Computed values

| compound | symmetry | functional | mean atomic volume [Å³ per atom] | experiment |
|---|---|---|---|---|
| YbGa | I4/mmm | DFT (r2SCAN) | 22.2 | YbGa (P4/mmm): volume = 22.97 Å³/atom (diffraction) |
| BaPb2O4 | C2/m, monoclinic | DFT (r2SCAN) | 17.7 | - |
| TaRuIrSi | Cmc21, orthorhombic | DFT (r2SCAN) | 14.5 | - |
| La3C14 | C2/m, monoclinic | DFT (r2SCAN) | 12.1 | - |
| CaCu4Sn | F-43m, cubic | DFT (r2SCAN) | 15.5 | - |
| KLiMg2Bi2 | P4/nmm, tetragonal | HSEsol | 29.1 | - |
| NaCN | P63mc, hexagonal | DFT (PBE) | 21.5 | - |
| Ti2TaOs2Ir | P-3m1, trigonal | DFT (PBE) | 15.4 | - |
| K2Cu2NiO4 | C2/m, monoclinic | DFT (r2SCAN) | 15.8 | - |
| α-Ga4GeO8 | C2/m, monoclinic | DFT (r2SCAN) | 10.8 | volume = 10.84 Å³/atom (diffraction) |
| Cs2In3I11 | C2 | DFT (PBE) | 112.4 | - |
| FeTcO3 | Pna21, orthorhombic | hybrid DFT (HSE06) | 10.4 | - |
| TlPb2InSe4 | Cmcm | r²SCAN+rVV10 | 30.3 | - |
| Pd3Zn | Pm-3m | DFT (r2SCAN) | 14.5 | - |
| NaMn2SbO6 | C2/m | DFT (r2SCAN) | 13.5 | - |
| Ho2O2BrCl | Pmma, orthorhombic | DFT (PBE) | 22.0 | - |
| CsVMoBr6 | P3m1, trigonal | r²SCAN+U | 36.5 | - |
| Li2CaCrO4 | I-42m, tetragonal | DFT (r2SCAN) | 10.8 | - |
| V2O3F | Pc, monoclinic | r²SCAN+U | 10.3 | - |
| SrPtSc2S6 | P-1, triclinic | r²SCAN+rVV10 | 24.1 | - |
| LiBe2AlS4 | Pmn21, orthorhombic | DFT (r2SCAN) | 16.8 | - |
| BaFe2O3 | Immm | r²SCAN+U | 13.6 | - |
| RaLu2O4 | Fd-3m, cubic | hybrid DFT (HSE06) | 17.3 | - |
| Li2CrO3 | P21/m, monoclinic | r²SCAN+U | 9.9 | - |